First-principles data

Experimentally, Na3VB6O13 (P212121) has a volume of 10.77 Å³/atom (273 K, diffraction). With PBE, we obtain for Na3VB6O13 in P2_12_12_1 (remark: it relaxed far from the starting structure) a mean atomic volume of 11.3 Å3/atom. In experiments on BaFeSi4O10 (P4/ncc), the volume is 14.19 Å³/atom (diffraction). With r2SCAN+D4, we obtain for BaFeSi4O10 in P4/ncc a mean atomic volume of 14.2 Å3/atom. With PBEsol, we obtain for Ba4Ru3O10 in Cmce a mean atomic volume of 14.3 Å3/atom. Experiment gives Li (Im-3m) a volume of 21.05 Å³/atom (20 K, diffraction). With r2SCAN+D4, we obtain for body-centered cubic lithium metal a mean atomic volume of 20.9 Å3/atom. In the lab, K2O (Fm-3m) shows a volume of 22.22 Å³/atom (diffraction). With PBEsol, we obtain for antifluorite dipotassium oxide in Fm-3m a mean atomic volume of 21.2 Å3/atom. Experimentally, CoTiO3 (R-3) has a volume of 10.31 Å³/atom (diffraction). With vdW-DF3-opt2, we obtain for CoTiO3 in R-3 a mean atomic volume of 10.1 Å3/atom. Experimentally, MnSi (P213) has a volume of 11.82 Å³/atom (diffraction). Calculations on B20 MnSi in P213 with BLYP yield a mean atomic volume of 12.1 Å3/atom. Measurements on CoF2 (P42/mnm) find a volume of 11.69 Å³/atom (diffraction). Calculations on CoF2 in P42/mnm with r2SCAN+U, at 300 K with vibrations yield a mean atomic volume of 11.8 Å3/atom. With HSE06, we obtain for melilite-type Sr2CdGe2OS6 a mean atomic volume of 24.4 Å3/atom. Experimentally, Tl4PbTe3 (I4/mcm) has a volume of 31.96 Å³/atom (diffraction). Calculations on Tl4PbTe3 in I4/mcm with PBEsol yield a mean atomic volume of 31.2 Å3/atom. Experimentally, Rb2CuCl4 (Cmce) has a volume of 28.70 Å³/atom (diffraction). Calculations on Rb2CuCl4 in Cmce with rev-vdW-DF2 yield a mean atomic volume of 27.8 Å3/atom. Measurements on AgCd2GaS4 (Pmn21) find a volume of 23.30 Å³/atom (293 K, diffraction). With r2SCAN+rVV10, we obtain for AgCd2GaS4 in Pmn21 a mean atomic volume of 23.1 Å3/atom. In experiments on Ag2MoI4O14 (C2/c), the volume is 14.80 Å³/atom (293 K, diffraction). With HSEsol, we obtain for Ag2MoI4O14 in C2/c a mean atomic volume of 14.2 Å3/atom. With B3LYP, we obtain for LuCo3 in R-3m a mean atomic volume of 15.2 Å3/atom. In experiments on InP (F-43m), the volume is 25.27 Å³/atom (diffraction). Calculations on indium(III) phosphide with BEEF-vdW yield a mean atomic volume of 26.7 Å3/atom. When FeNi3 (Pm-3m) is measured, the volume is 11.14 Å³/atom (diffraction). Calculations on L12 FeNi3 in Pm-3m with AM05 yield a mean atomic volume of 10.6 Å3/atom. As measured, Fe2As (P4/nmm) has a volume of 13.10 Å³/atom (diffraction). Calculations on diiron arsenide in P4/nmm with PBEsol, at 300 K with vibrations, on the crystal relaxed again in that yield a mean atomic volume of 12.3 Å3/atom. In experiments on Ba2NiWO6 (Fm-3m), the volume is 13.11 Å³/atom (diffraction). With PBE0, we obtain for barium nickel tungstate in Fm-3m a mean atomic volume of 13.1 Å3/atom. Measurements on Nb3Br8 (R-3m) find a volume of 25.64 Å³/atom (diffraction). Calculations on triniobium octabromide in R-3m with r2SCAN+D3 yield a mean atomic volume of 25.8 Å3/atom. Experimentally, CaIrO3 (Cmcm) has a volume of 11.31 Å³/atom (293 K, diffraction). With LAK, we obtain for calcium iridate in Cmcm a mean atomic volume of 11.6 Å3/atom. When PdCu3 (Pm-3m) is measured, the volume is 12.56 Å³/atom (diffraction). With PBE, we obtain for L12 PdCu3 a mean atomic volume of 12.9 Å3/atom. Experimentally, Cs2Cd3Te4 (Ibam) has a volume of 37.08 Å³/atom (diffraction). Calculations on Cs2Cd3Te4 in Ibam with r2SCAN+D4 yield a mean atomic volume of 38.6 Å3/atom. Experimentally, Hg3Se2Br2 (C2/m) has a volume of 28.79 Å³/atom (diffraction). With HSE06+D3, we obtain for Hg3Se2Br2 in C2/m a mean atomic volume of 28.1 Å3/atom. In the lab, CsPbI3 (Pnma) shows a volume of 47.46 Å³/atom (295 K, diffraction). With MS2, we obtain for δ-cesium lead triiodide in Pnma a mean atomic volume of 46.1 Å3/atom. In the lab, GaV4Se8 (F-43m) shows a volume of 20.02 Å³/atom (diffraction). Calculations on lacunar spinel GaV4Se8 in F-43m with r2SCANh yield a mean atomic volume of 21.2 Å3/atom. As measured, FeBr2 (P-3m1) has a volume of 25.63 Å³/atom (293 K, diffraction). With rVV10, we obtain for FeBr2 in P-3m1 a mean atomic volume of 24.9 Å3/atom. When YAg (Pm-3m) is measured, the volume is 23.70 Å³/atom (diffraction). Calculations on B2 YAg with PBE+D3 yield a mean atomic volume of 23.2 Å3/atom. Calculations on strontium azide in Fddd with r2SCAN+D3 yield a mean atomic volume of 14.7 Å3/atom. Measurements on LaB6 (Pm-3m) find a volume of 10.26 Å³/atom (diffraction). Calculations on lanthanum hexaboride in Pm-3m with r2SCAN+D4 yield a mean atomic volume of 10.1 Å3/atom. Experiment gives CrB2 (P6/mmm) a volume of 7.82 Å³/atom (diffraction). With r2SCAN, we obtain for AlB2-type CrB2 in P6/mmm a mean atomic volume of 7.8 Å3/atom. Calculations on chalcopyrite cadmium germanium arsenide with OFR2 yield a mean atomic volume of 24.8 Å3/atom. In experiments on NaVSi2O6 (C2/c), the volume is 10.67 Å³/atom (296 K, diffraction). With revTPSS, we obtain for natalyite (NaVSi2O6) a mean atomic volume of 10.8 Å3/atom.